Calculated properties

Cs2Pt3Te4 (#69); PBEsol; transverse elastic wave velocity in the polycrystal 0.963 km/s; Debye temperature derived from elastic moduli 100.3 K
gold (#166); PBEsol; volume per atom 17.0 Å^3/atom [measured: Au (Fm-3m): volume = 16.96 Å³/atom (diffraction)]
ordered In0.25Ga0.75P (#221); optB88-vdW; ΔH_f 0.02 eV per atom
dicobalt germanide (100) surface (#62), 4.9 Å thick; PBEsol; N(E) within ~0.2 eV of E_F 1.173 states/eV per atom; maximum spin magnetic moment on a single atom 1.594 Bohr magnetons
ordered GaAs0.25Sb0.75 (#115), neutral Cu_{i} defect, supercell of 32 atoms; BEEF-vdW; calculated energy gap between occupied and unoccupied states 0.000 eV
Ga2MnWO8 (#65); r²SCAN; volume per atom 10.2 Å^3/atom
Ni2Mo3O8 (#186), neutral V_{Mo} defect, 26-atom supercell, elemental reference states; SOGGA11 (remark: doubtful: it includes the strain energy of another functional's geometry); defect formation energy 3.36 eV
In6GaAs2Sb5 (Cm), neutral Sb vacancy (site 5 of 5), 42-atom cell, from the pure elements; LDA (remark: doubtful: it includes the strain energy of another functional's geometry); defect formation energy 2.33 eV
TaCu5 (P4/mmm), (101) surface, 10.5 Å film; OFR2; N(E) within ~0.2 eV of E_F 0.462 states/eV per atom
copper sesquioxide (110) surface (#43), 14.9 Å thick; r²SCAN; surface energy σ 1.53 J/m^2
SrNiSi2 (11-20) surface (#160), 3.9 Å thick; HSE06; valence band maximum below the vacuum level 3.55 eV
Ca5GaGe2 (I4/mcm), neutral Ga vacancy, 32-atom cell; rVV10; N(E) within ~0.4 eV of E_F 0.618 states/eV per atom
TiRu2Si (Fm-3m), (110) surface, 14.7 Å film; HSE06; calculated band gap 0.00 eV [measured: bulk TiRu2Si (Fm-3m): band gap = 0.24 eV (polycrystal)]
MnCu4S5 (100) surface (#82), 16.2 Å thick; HSE06; calculated band gap 0.00 eV
MoVS2Se2 (#187); rVV10; N(E) within ~0.4 eV of E_F 0.402 states/eV per atom; DOS spin polarization near E_F -27.95 %; maximum spin magnetic moment on a single atom 0.750 Bohr magnetons
Nb4B2SnS (P-6m2); PET-MAD-S 1.6 (machine-learned potential); G_H 92.75 GPa; Young's modulus (Voigt–Reuss–Hill average) 231.8 GPa; elastic stiffness constant C11 263.0 GPa; elastic stiffness constant C12 73.67 GPa; elastic stiffness constant C13 124.0 GPa; elastic stiffness constant C33 220.1 GPa